DFT results

According to SevenNet-0 (machine-learned potential), Ti₂TaNbBi₂ in P2₁/m, #11 (2 + 2 superlattice) has a formation energy of 0.04 eV/atom.
At the PBEsol level, tetragonal Cr₂B shows a volume of 9.1 Å³/atom. When it is measured, the volume is 9.67 Å³/atom (diffraction).
According to r2SCAN, CdGeN2 in I-42d (remark: doubtful) has a hole mass (harmonic mean over directions) of 0.332 m_e.
At the r2SCAN level, MgAlB4 in P6/mmm (1 + 1 superlattice) shows a volume of 8.9 Å³/atom.
At the HSE06 level, Ag₄SiGeS₂Te₄ in Cm, #8 (2 + 2 superlattice) shows a formation energy of -0.20 eV/atom.
At the r²SCANh level, Hg₃ZnSeSTe₂ in P3m1, #156 (1 + 1 superlattice) shows a calculated band gap of 0.25 eV.
At the PBEsol level, CuBS₂ in I4̄2d, #122 shows an onset of strong absorption (10 per μm) of 2.945 eV, a reflectance at 589 nm of 29.23 %, a refractive index at 589 nm of 3.354, an extinction coefficient at 589 nm of 0.012, a refractive index at 193 nm of 2.581 and an extinction coefficient at 193 nm of 1.238.
At the PET-OMat-S (machine-learned potential) level, Ti₂Pd₂SiGe in P2₁/m, #11 (2 + 2 superlattice) shows an elastic Debye temperature of 411.1 K.
At the PBEsol level, Mo2C in P-3m1 shows a formation energy of -0.14 eV/atom. Experiment gives Mo2C (β, hexagonal, P63/mmc) a formation enthalpy of -46 kJ/mol (298 K).
According to r²SCAN+D3(BJ), a sheet of SnAsSe3 (two layers, parallel, Se over a deeper Se) has a density of states within about 0.2 eV of the Fermi level of 0.497 states/eV per atom and a binding energy of the two layers of 0.336 J/m².
According to WC, TaTiSi₂ in Pmc2₁, #26 (2 + 2 superlattice) has a density of states within about 0.4 eV of the Fermi level of 0.515 states/eV per atom.
At the PBEsol level, YLu in P-3m1 (2 + 2 superlattice) shows a volume of 29.4 Å³/atom.
According to r2SCAN, MoWCo₈Pt₂ in P4̄m2, #115 (1 + 1 superlattice) (remark: doubtful) has a calculated band gap of 0.00 eV.
According to r2SCAN, HfIr in P4/mmm, #123 has a volume of 17.2 Å³/atom.
According to HSE06, MgZrCo₂Ni₂ in P4̄m2, #115 (2 + 2 superlattice) has a calculated band gap of 0.00 eV.
At the PBEsol+DMFT level, Ru₂Pt₃ in R3̄m, #166 shows a largest lasting moment of a d shell in the paramagnet of 0.109 μB, a largest instantaneous moment of a d shell of 1.610 μB and a mass enhancement of the quasiparticles of 1.089.